Computed values

Experiment gives ZnHoCsTe3 (Cmcm) a volume of 35.31 Å³/atom (153 K, diffraction). We ran vdW-DF3-opt2 on ZnHoCsTe3 [No. 63] and found that its atomic volume is 34.9 Å^3/atom.
In the lab, EuTe (Fm-3m) shows a = 6.6 Å (NaCl type, 298 K). When rock-salt EuTe [Fm-3m] is calculated with PBEsol, the length of lattice vector a is 6.375 Å.
Experiment gives P4O10 (R3c) a = 10.31, c = 13.3 Å (M-P2O5 (molecular lattice, P4O10 molecules), single crystal, X-ray diffraction). We ran vdW-DF-cx on hexagonal P4O10 [No. 161] and found that its length of lattice vector a is 10.252 Å and its c-axis lattice parameter is 13.675 Å.
In experiments on WO3 (P21/c), the volume is 13.22 Å³/atom (diffraction). When monoclinic WO3 [P21/c] is calculated with r2SCAN, the atomic volume is 13.4 Å^3/atom.
Experimentally, MgKF3 (Pm-3m) has a C44 of 50 GPa (298 K, ultrasonic pulse superposition). When perovskite MgKF3 [No. 221] is calculated with BLYP, the C33 is 116 GPa, the C44 is 43.4 GPa and the C66 is 43.4 GPa.
When NbF5 (C2/m) is measured, the volume is 14.72 Å³/atom (diffraction). We ran optB88-vdW on NbF5 [No. 12] and found that its atomic volume is 14.1 Å^3/atom.
When ThMn12-type Be12Ti is calculated with MS2, the atomic volume is 8.5 Å^3/atom.
When AgGdGe [No. 189] is calculated with r2SCANh, the spin contribution to the Gd magnetic moment is 7.13 Bohr magnetons.
When LiN3 [C2/m] is calculated with vdW-DF-cx, the C33 is 142 GPa, the C44 is 2.3 GPa and the C66 is 22.1 GPa.
We ran G₀W₀@r2SCAN on rhombohedral CsGeCl3 (r2SCAN+rVV10 optimized structure) and found that its calculated E_gap is 3.44 eV.
We ran HSEsol on K2SO4 [Pnma] (remark: the highest polar mode's) and found that its zone-center TO phonon frequency is 1206 1/cm.
We ran r2SCAN+D4 on tetragonal RhTi and found that its spin contribution to the Ti magnetic moment is 0.27 Bohr magnetons.